C2H6TeSBr4 (P-1): theory against experiment

Volume: measured: 18.30 Å³/atom (120 K, diffraction) | calculated: r2SCAN+rVV10 18.31 Å³/atom